{"formula": "B1 CaS", "expt.": "bulk modulus = 64 GPa (high-pressure equation of state)", "xc": "PBEsol", "K_0 [GPa]": 62}
{"formula": "GaBP₂", "sg": "P3m1, #156", "case": "(0001)-plane biaxial strain: +1%", "xc": "r²SCAN", "theoretical energy band gap [eV]": 0.6}
{"formula": "double perovskite Cs₂AgInBr₆", "xc": "r²SCAN", "Hill-averaged Poisson ratio": 0.316, "longitudinal sound velocity v_l (polycrystalline) [km s⁻¹]": 2.959, "polycrystalline shear wave velocity [km s⁻¹]": 1.534, "Debye temperature from elastic constants [K]": 158.0}
{"formula": "LiSnP", "sg": "P4/nmm", "xc": "RPBE+D3", "enthalpy of formation [eV atom⁻¹]": -0.1}
{"formula": "zinc-blende AlP", "sg": "F4̄3m, #216", "case": "at 1 GPa", "xc": "PBEsol", "atomic volume [Å³/atom]": 20}
{"formula": "hexagonal TiB₂", "case": "(0001)-plane biaxial strain: +2%", "expt.": "unstrained TiB2 (P6/mmm): volume = 8.59 Å³/atom (diffraction)", "xc": "r²SCAN", "atomic volume [Å³/atom]": 9}
{"formula": "2H-SiC", "sg": "P63mc", "expt.": "volume = 10.34 Å³/atom (diffraction)", "xc": "Tersoff (force field)", "atomic volume [Å³/atom]": 10}
{"formula": "cubic Mg₂Si", "case": "(110)-plane biaxial strain: +1%", "expt.": "unstrained Mg2Si (Fm-3m): smallest direct gap = 2.17 eV (roughly, at 77 K, by reflectivity)", "xc": "GW (G₀W₀@PBE)", "theoretical minimum direct band gap [eV]": 2.220}